Calculated properties

monoclinic Sn2CdI4Br2 (#12) was studied in LDA, where its computed band gap equals 1.7 eV.

trigonal Ir2HfSc2 (#164) (+2.25% uniaxial strain along [11-20]) was studied in PBEsol, where its softest optical mode frequency at q = 0 (negative if unstable) equals 116.2 1/cm.

NaCu2VSe4 (P-42m) was studied in r2SCANh, where its computed band gap equals 1.6 eV.

Within HSE06, tetragonal ordered Cd0.8Hg0.2Se0.2Te0.8 (#119) (remark: without LO-TO splitting) is found to have a highest Γ-point phonon frequency of 169 1/cm.

Within SG4, monoclinic Pb4SnSeTe4 (#12) (-1% uniaxial strain along [001]) is found to have an E_strained − E_unstrained of 0.393 meV atom⁻¹ and a uniaxial stress (+ tensile, − compressive) of -0.389 GPa.

rhombohedral ordered Sn0.5Ge0.2Si0.3 (#160) (at 3 GPa) was studied in PBEsol (remark: without LO-TO splitting), where its highest Γ-point phonon frequency equals 385 1/cm.

Within HSE06, orthorhombic SnCGeSi5 (#25) is found to have an electronic density of states near the Fermi level (within about 0.4 eV) of 0.059 states/eV per atom, a G_VRH of 64.22 GPa, a Young's modulus E in the Hill approximation of 157.0 GPa, a maximum phonon frequency at Γ (simulation cell) of 690.2 1/cm, an enthalpy of mixing ΔH_mix from the Pmm2 end members Sn2GeSi5 and C2GeSi5 of 160.5 meV atom⁻¹ and a Hill-averaged Poisson ratio of 0.223.

Within vdW-DF3-opt2, orthorhombic Ca3SeTe2 (#71) (remark: without LO-TO splitting) is found to have a highest Γ-point phonon frequency of 196 1/cm.

rhombohedral Hg3Cd4S6Se (#160) (at 1 GPa) was studied in PET-MAD-S 1.6+D3(BJ) (machine-learned potential), where its volume equals 25 Å³ per atom.

Within HSE06, wolframite-type MgMoO4 (P2/c) is found to have a softest optical mode frequency at q = 0 (negative if unstable) of 104.6 1/cm.

Within PBEsol, hexagonal Zr2Nb3Sc (#189) is found to have a formation energy from the elements of 0.2 eV per atom.

Within HSE06@PBE, cubic lithium zinc nitride (LiZnN) (#216) (-0.5% uniaxial strain along [111]) is found to have a computed band gap of 1.9 eV. Measurements on unstrained LiZnN (F-43m) find a band gap of 1.91 eV (at an unstated temperature).

LiCu2Si (Fm-3m) (at 15 GPa) was studied in r2SCAN, where its volume equals 10 Å³ per atom. In experiments on LiCu2Si (Fm-3m) at ambient pressure, the volume is 12.04 Å³/atom (diffraction).

Within PBEsol, tetragonal Rb2SCl4I2 (#139) is found to have a formation energy from the elements of -1.0 eV per atom.

hexagonal Fe2CuAgO4 (#187) was studied in PET-OMat-S (machine-learned potential), where its elastic tensor component C44 equals 31.92 GPa and its Hill-averaged Poisson ratio equals 0.271.

Within LDA, rhombohedral AlZr2N (#166) (remark: doubtful: it includes the strain energy of another functional's geometry) is found to have a formation energy from the elements of -1.4 eV per atom.